Task: estimate the PBEsol result for RuSi3O8 (space group Immm, #71).
Answer: density of states within about 0.4 eV of the Fermi energy 0.192 states/eV per atom, spin polarization near EF -31.21 % and largest on-site spin moment 0.885 μB

Q: What does PBEsol give for Pb11SnAg2Ni6 (space group Pm, #6)?
A: The density of states within about 0.4 eV of the Fermi energy is 0.500 states/eV per atom.

Task: estimate the HSE06+D3(BJ) result for C3H5NO2 (space group P-1, #2).
Answer: calculated VBM–CBM gap 7.0 eV

Q: What does PET-OMat-S (machine-learned potential) give for Co3AgRu3 (space group R3m, #160)?
A: The formation energy is 0.3 eV per atom.

Q: What does r2SCAN give for C3H9ClSi (space group P21/m)?
A: The calculated min. direct gap is 6.417 eV.

Q: What does PBEsol give for Ta3Pt4 (space group I4/mmm)?
A: The density of states within about 0.2 eV of the Fermi energy is 0.499 states/eV per atom.

Task: estimate the PBEsol result for Fe2Mn (space group Fmmm, #69) (biaxial ε∥ = -0.8%, (001) plane).
Answer: cell volume per atom 11 Å³/atom

In experiments on C6H8O2 (C2/c) at ambient pressure, the volume is 9.31 Å³/atom (150 K, diffraction).
Task: estimate the r2SCAN+rVV10 result for C6H8O2 (space group C2/c) (at 4 GPa).
Answer: cell volume per atom 7 Å³/atom

Task: estimate the HSE06 result for Zn3Hg3Se4Te2 (space group Cm, #8) (biaxial ε∥ = +0.8%, (100) plane).
Answer: calculated min. direct gap 0.737 eV, strain energy 0.699 meV atom⁻¹ and mean biaxial stress (tension positive) 0.579 GPa

Q: What does r2SCAN give for C6H14Se5 (space group C2) (at 3 GPa)?
A: The electron effective mass is 0.88 m₀.

Task: estimate the vdW-DF3-opt2 result for PdGe (space group Cmcm, #63) (remark: doubtful).
Answer: average vF 7.544 10⁵ m/s

Task: estimate the PBEsol result for ZnNa2SiTe4 (space group I-4, #82) (at a pressure of 2 GPa).
Answer: lattice parameter a 7.263 Å, cell length c 8.714 Å, theoretical density 4.694 g/cc, mean nearest-neighbor separation 2.654 Å and mean Te-site bond distance (CN = 2) 2.535 Å

Task: estimate the r2SCAN result for AuSb3O6 (space group P2/m, #10) (at a pressure of 15 GPa).
Answer: cell volume per atom 13 Å³/atom

Task: estimate the PBEsol result for CdHf3C (space group Cmcm, #63) (at the lattice parameters of Hf3AlC).
Answer: density of states within about 0.2 eV of the Fermi energy 0.583 states/eV per atom

Q: What does HSE06 give for CdMg4S2Se3 (space group Imm2) (remark: doubtful)?
A: The hole eff. mass (directional harmonic avg.) is 0.680 m₀.

Task: estimate the SevenNet-0 (machine-learned potential) result for CoFeAs (space group P-62m, #189).
Answer: c44 28.40 GPa, Poisson's ratio (Voigt–Reuss–Hill average) 0.362, vL (polycrystal) 4.011 km/s, transverse acoustic velocity vT in polycrystalline form 1.866 km/s and θD from the mean sound velocity 269.8 K